With r2SCAN, we obtain for Y8C3O2 [C2/m] a G of 54 GPa and a Young's modulus of 134 GPa.
Calculations on the (11-20) surface of GaAlSb2 [R3m] with band alignment (HSE06, as a correction to r2SCAN+rVV10) yield an energy difference E_C − E(H⁺/H₂) at pH 7 (HSE06, vacuum scale) of 0.29 eV, an OER driving force of photogenerated holes at pH 7 from HSE06 of -0.30 eV and a HSE06 limiting driving force for water splitting at pH 7 on the most stable surface of -0.30 eV.
With r2SCANh, we obtain for NiGa15Si8Te8 [C2] a ΔH_f of -0.17 eV per atom.
Calculations on CdAlBiTe [Pmn21] with HSE06 yield a theoretical minimum direct band gap of 0.71 eV and a theoretical band gap including spin-orbit coupling of 0.25 eV.
With r2SCAN, we obtain for MgCoSi2 [Cmcm] a mean formation energy of a set of vacancies of 1.57 eV.
With r2SCAN, we obtain for a (211) slab of vanadium (V) [Im3̄m] a γ_surf of 2.97 J/m^2. In the lab, V (bcc, Im-3m) shows a mean surface energy of 2.5 J/m².
With r2SCAN+rVV10, with faces that a learned potential relaxed and DFT didn't, we obtain for La₂Ni₅B₄ [C2/m] an E_form of a 5 nm particle from MLFF-relaxed slabs not re-relaxed in DFT of -0.296 eV per atom.
With r2SCAN, we obtain for VFe [Pm3̄m] a G of 95 GPa and a Young's modulus of 219 GPa. In the lab, VFe (Pm-3m) shows a shear modulus of 65.6 GPa (ultrasonic pulse-echo).
Calculations on Mn₅Ga₆(100) surface [C2/m] with r2SCAN yield a work function φ of 4.53 eV.
Calculations on PbMg24Zn7Te32 [P-43m] with HSEsol yield an atomic volume of 32.3 Å^3/atom.
With r2SCAN, we obtain for TiV₆Mo₃ [P2₁/m] a B_0 of 178 GPa.
With HSEsol, we obtain for VZn₈Si₇Sb₁₆ [I4̄] (treated as non-magnetic) a ΔH_f of 0.04 eV per atom.
Calculations on ordered CaTe₀.₂S₀.₈ [I4/mmm] with r2SCAN yield a G of 38 GPa and a Young's modulus of 91 GPa.
Calculations on the (131) surface of monoclinic Nb6C5 [C2/m] with r2SCAN yield a γ_surf of 1.90 J/m^2.
With r2SCAN+rVV10, we obtain for LaScCu₄(101̄2) surface [P6/mmm] a work function φ of 3.48 eV.
Calculations on LaAuTe₂ [Pbcm] with r2SCAN yield a theoretical minimum direct band gap of 1.16 eV and a theoretical band gap including spin-orbit coupling of 0.84 eV.
With r2SCAN, we obtain for the (100) surface of β-Rb2CO3 [Pnma] a γ_surf of 0.29 J/m^2.
Calculations on Mn2FeCoP2 [Pmc21] with r2SCAN yield a largest site-resolved magnetic moment of 3.46 Bohr magnetons, a magnetic polarization J of 0.00 T, an absolute spin polarisation at the Fermi level of 0.00 % and an energy advantage of parallel spin alignment over the best alternative arrangement of -18 meV per magnetic atom.
With vdW-DF3-opt2, we obtain for In₂SnTe [I4̄2d] a ΔH_f of -0.10 eV per atom.
With r2SCAN+rVV10, we obtain for LuScO₂ [R3̄m] a theoretical VBM–CBM gap of 0.00 eV.
With r2SCAN+U, we obtain for CsFeO₂ [Fd3̄m] a net magnetization of 0.00 Bohr magnetons per atom.
Calculations on rubidium trimolybdate (Rb₂Mo₃O₁₀) [C2/c] with r2SCAN yield a B_0 of 23 GPa.
With HSE06, we obtain for Na₂ZnS₂ [Ibam] a theoretical VBM–CBM gap of 3.63 eV.
Calculations on Sr₂FePdO₆ [I4/m] with r2SCAN yield a ΔH_f of -1.92 eV per atom.